crystal; space group; case; theory; result; expt.
Ru5MoSi4; P4/mmm; -; GGA-PBEsol; "elastic constant C33 503.2 GPa; elastic constant C44 90.76 GPa; Poisson's ratio (Hill average) 0.310; longitudinal speed of sound in a polycrystal 6.937 km/s; transverse speed of sound in a polycrystal 3.640 km/s; elastic Debye temperature 519.7 K"; -
MnCN2; P-6m2; -; AM05; computed band gap 0.3 eV; MnCN2 (R-3m): band gap 3.4 eV (powder, 295 K, N K-edge X-ray emission and absorption)
Ag3Cu2NiSb2; R3m; -; LDA; formation energy 0.2 eV per atom; -
C4H12Br6O4Ta2; P-1; -4.5% biaxial strain in the (001) plane; DD-RSH-CAM; computed band gap 4.9 eV; -